crystal; symmetry; case; theory; remark; result; lab value
TiIrCo2Si4; Pm; -; DFT-LDA; -; density of electronic states g(E) within roughly 0.2 eV on either side of the Fermi level 0.701 states/eV per atom; -
CuBiO2; P4mm, #99; -; PBE+D3(BJ); -; "crystal density 8.990 g cm⁻³; average distance from each atom to its closest neighbor 2.122 Å; unit cell dimension a 4.052 Å; c 3.425 Å; average Cu-site bond length (4 nearest neighbors) 2.054 Å"; -
Al2CS; P3m1, #156; -; DFT (PBE); -; directionally averaged hole effective mass (harmonic mean) 0.530 mₑ; -
Ga3PAs2; P3m1, #156; -3% uniaxial strain parallel to [1-100]; DFT (PBEsol); -; average Poisson strain 0.704 %; -
cuprite Cu2O; -; [001] axis strained by +1.5%, remaining dimensions unchanged; DFT (PBE); -; softest optical mode frequency at q = 0 (negative if unstable) 67.73 cm-1; -
Cd2WMoO8; P2, #3; -; PBE+rVV10L; doubtful; directionally averaged hole effective mass (harmonic mean) 1.735 mₑ; -
SnGe; R3m, #160; biaxial ε_∥ = +0.8%, (0001) plane; DFT (PBEsol); -; atomic volume 29.0 Å³/atom; -
L10 NiFe; -; +0.8% uniaxial strain parallel to [001]; DFT (PBEsol); -; magnetization M 1.57 Bohr magnetons per atom; unstrained Fe0.5Ni0.5 (alloy, Fm-3m): saturation moment per atom 1.65 μB (magnetisation)
CaZnFe4O8; R3m, #160; -4.5% uniaxial strain parallel to [1-100]; DFT-LDA; doubtful: the cells may differ in a second way, such as a distortion that only some of them made, so their differences needn't come from the stated change; "density of electronic states g(E) within roughly 0.4 eV on either side of the Fermi level 0.516 states/eV per atom; spin polarization around the Fermi energy -25.43 %; maximum atom-resolved spin moment 3.542 Bohr magnetons"; -
orthorhombic tridymite (SiO2); C222_1, #20; -; r2SCAN meta-GGA; -; static k value 3.8; SiO2 (amorphous, quartz glass): static permittivity 3.8
TlGaSeTe; P-6m2, #187; -0.75% uniaxial strain parallel to [1-100]; PBE+D3(BJ); -; "E_strained − E_unstrained 0.263 meV atom⁻¹; uniaxial tensile stress (negative in compression) -0.287 GPa"; -
InGaPBi; R3m, #160; -; PET-OMat-S (machine-learned potential); -; elastic stiffness c44 19.20 GPa; -